Computed values

At the optB88-vdW level, NaAl11O17 [P63/mmc] shows a bulk modulus of 155 GPa. In experiments on it, the bulk modulus is 150 GPa (β-Al2O3). According to r²SCANh, Be3Al2Si6O18 [P6/mcc] has a bulk modulus of 190 GPa. In experiments on it, the bulk modulus is 170 GPa (beryl, single crystal, isothermal, single-crystal XRD compression). At the BLYP level, cubic NbKO3 shows a bulk modulus of 166 GPa. In experiments on NbKO3 (orthorhombic, Amm2), the bulk modulus is 143 GPa (300 K, isothermal, Murnaghan fit up to 12 GPa, X-ray diffraction under pressure). According to r²SCANh, Reuss's bound, as under hydrostatic pressure, orthorhombic VInO4 has a bulk modulus of 84 GPa. In the lab, it shows a bulk modulus of 69 GPa (CrVO4-type). At the r²SCAN+D3 level, FeBaSi4O10 [P4/ncc, #130] (remark: D3 may have made this false) shows a bulk modulus of 92 GPa. In experiments on it, the bulk modulus is 62 GPa (gillespite I (tetragonal), single crystal, isothermal, static compression). According to BLYP, Ca4GdO(BO3)3 [Cm] has a bulk modulus of 92 GPa. At the PBE, Reuss's bound, as under hydrostatic pressure level, rhodochrosite (MnCO3) [R-3c, #167] shows a bulk modulus of 90 GPa. As measured, it has a bulk modulus of 107 GPa. According to PET-OMat, Reuss's bound at 300 K, on a structure that the potential relaxed and DFT didn't, orthorhombic LaGaO3 [Pnma] has a bulk modulus of 146 GPa. In the lab, it shows a bulk modulus of 165 GPa (second-order Birch-Murnaghan fit to published V-P data). According to PET-MAD, Reuss's bound at 300 K, on a structure that the potential relaxed and DFT didn't, zinc-blende CuI has a bulk modulus of 43 GPa. As measured, CuI (F-43m) has a bulk modulus of 36.6 GPa (powder, high-pressure neutron diffraction). At the r²SCAN0 level, rock-salt SrTe [Fm-3m] shows a bulk modulus of 36 GPa. In experiments on SrTe (Fm-3m), the bulk modulus is 40 GPa. According to PET-OMAD, Reuss's bound at 300 K, on a structure that the potential relaxed and DFT didn't, Ti3SiC2 [P63/mmc] has a bulk modulus of 176 GPa. In the lab, it shows a bulk modulus of 190 GPa. According to RPBE, InZr2C MAX phase [P63/mmc, #194] has a bulk modulus of 112 GPa. Measurements on it find a bulk modulus of 127 GPa (211 MAX phase, hexagonal, powder, high-pressure XRD in DAC).